DFT results

When Ag4LaY [F-43m] is calculated with PET-OMAD-S (machine-learned potential), the volume is 21.5 Å³ per atom.
When ordered Cd0.75Zn0.25Se [P-43m] (under 10 GPa) is calculated with MACE-MPA-0 (machine-learned potential), the volume is 24.3 Å³ per atom.
When Zr3ZnIn2 [P4/mmm] is calculated with r²SCAN, the volume is 20.7 Å³ per atom.
We ran PBEsol on MgAs3P [Pc] and found that its volume is 22.1 Å³ per atom.
We ran LDA on Mo2Al [Cmcm] and found that its volume is 14.8 Å³ per atom.
When Nb4GeSiN2 [P-6m2] is calculated with r²SCAN, the volume is 13.9 Å³ per atom.
When K2Ba2BiSb [P-4m2] (1/1 SL) is calculated with PET-MAD-S 1.6 (machine-learned potential), the volume is 47.6 Å³ per atom.
We ran MS-PBEl on ZrNiCuAl [F-43m] and found that its volume is 14.5 Å³ per atom.
When InGa4AsN3Sb [Cm] is calculated with PET-OMAD-S (machine-learned potential), the volume is 16.7 Å³ per atom.
When Ba3P2 [P-3m1] is calculated with PET-OMAD-S (machine-learned potential), the volume is 34.3 Å³ per atom.
When Sr3Sc2O6 [I4/mmm] (+2.4% biaxial strain in the (001) plane) is calculated with SevenNet-l3i5 (machine-learned potential), the volume is 16.0 Å³ per atom.
When Pb4Hg3S6Se [R3m] (at 1 GPa) is calculated with HSE06, the volume is 30.9 Å³ per atom.
When Lu3Pd6AgAu2 [C2/m] is calculated with r²SCAN, the volume is 17.2 Å³ per atom.
We ran MACE-MPA-0 (machine-learned potential) on strontium orthostannate [Pbam] and found that its volume is 15.3 Å³ per atom.
When ordered HgSe0.2Te0.8 [Imm2] is calculated with PBEsol+D3(BJ), the volume is 33.1 Å³ per atom.
When Pb7Se5Te2 [R-3m] is calculated with PBEsol, the volume is 29.8 Å³ per atom.
When γ-tellurium dioxide is calculated with PET-OMat-S (machine-learned potential), the volume is 17.0 Å³ per atom. Experimentally, it has a volume of 15.23 Å³/atom (diffraction).
When AgNi2Ga [P4/mmm] is calculated with mBEEF, the volume is 12.7 Å³ per atom.
We ran PBEsol on TaW3Mo4 [Pmmm] (biaxially strained by -0.75% in the (100) plane) and found that its volume is 15.6 Å³ per atom.
We ran HSE06 on ordered InP0.75As0.25 [P3m1] and found that its volume is 26.4 Å³ per atom.
When Ta3Ru [Fm-3m] is calculated with rev-vdW-DF2, the volume is 16.6 Å³ per atom.
We ran r2SCAN+D3(BJ) on SnGe5P6 [Cm] and found that its volume is 22.5 Å³ per atom.
We ran rev-vdW-DF2 on TiPdGe [P-62m] and found that its volume is 15.8 Å³ per atom. Measurements on it find a volume of 15.52 Å³/atom (293 K, diffraction).
When Sr2HgGe [Fm-3m] is calculated with PET-OMAD-S (machine-learned potential), the volume is 28.6 Å³ per atom.